compound & space group & functional & mean atomic volume [Å³/atom] & observed \\
\hline
LiFeMo2O8 & P-1 & r²SCAN+U & 13.3 & volume = 13.14 Å³/atom (173 K, diffraction) \\
W3TeSe5 & C2/m, monoclinic & r²SCAN+rVV10 & 21.6 & - \\
AgSe3I & Pmna, orthorhombic & r²SCAN+rVV10 & 28.5 & volume = 28.29 Å³/atom (diffraction) \\
CaAl2Se4 & R-3m & HSEsol & 25.7 & - \\
SnTiOs2 & Fm-3m, cubic & r2SCAN meta-GGA & 15.6 & - \\
VSi & I41/amd, tetragonal & DFT (PBE) & 13.3 & - \\
Li7SbS2 & Immm & DFT (PBE) & 16.8 & - \\
CdRb6O4 & P63mc, hexagonal & r²SCAN+rVV10 & 21.9 & - \\